* Sn3Pb3C4Ge2 [Pmm2], -1% uniaxial strain along [100]: r²SCAN lattice parameter a 3.807 angstrom, b 3.942 angstrom, length of lattice vector c 16.91 angstrom, crystal density 7.662 g/cm^3, ⟨d_NN⟩ 2.351 angstrom, shortest Ge nearest-neighbour distance 2.561 angstrom
* LuMn₂Si₂ [I4/mmm]: GGA-PBEsol magnetic moment 0.7 μ_B/atom
* SrZrO3 [Cmcm]: PET-MAD-S 1.6 (machine-learned potential) average volume per atom 14 Å^3/atom; vs measured: SrZrO3 (Pnma): volume = 13.79 Å³/atom (diffraction)
* C₁₀H₁₂N₂ [P2₁/c]: PET-OMat-S+D3(BJ) (machine-learned potential) (remark: doubtful: it relaxed to a cell whose proportions differ from the given one's by over 8%) average volume per atom 9 Å^3/atom; vs measured: volume = 9.28 Å³/atom (298 K, diffraction)
* Pt₄In [Imma]: GGA-PBEsol E_form -0.2 eV per atom
* La4AsTe3 [Cmmm]: r²SCAN density of states within about 0.2 eV of the Fermi energy 0.504 states/eV per atom
* C₁₃H₁₀N₄S₅ [C2]: rVV10 average volume per atom 12 Å^3/atom
* MnNi₂Co₃ [C2/m]: MACE-MPA-0 (machine-learned potential) Voigt–Reuss–Hill shear modulus 89.33 GPa, Young's modulus (Voigt–Reuss–Hill average) 228.2 GPa, ν_VRH 0.277, v_L (polycrystal) 5.797 km/s, isotropic aggregate V_S 3.218 km/s, Θ_D (elastic) 476.9 K
* Ta₆CrMo₅ [Immm]: GGA-PBEsol average volume per atom 16 Å^3/atom
* MnFe₂Co [I4/mmm]: r²SCAN magnetic moment 2.5 μ_B/atom
* HfVN₂ [Pmmn]: r²SCAN (remark: not the ground state; doubtful) average volume per atom 10 Å^3/atom
* ordered BaAg₂In₁.₅Ga₀.₅ [P4̄m2], -0.5% uniaxial strain along [110]: r²SCAN mean lateral strain ε_lat 0.212 %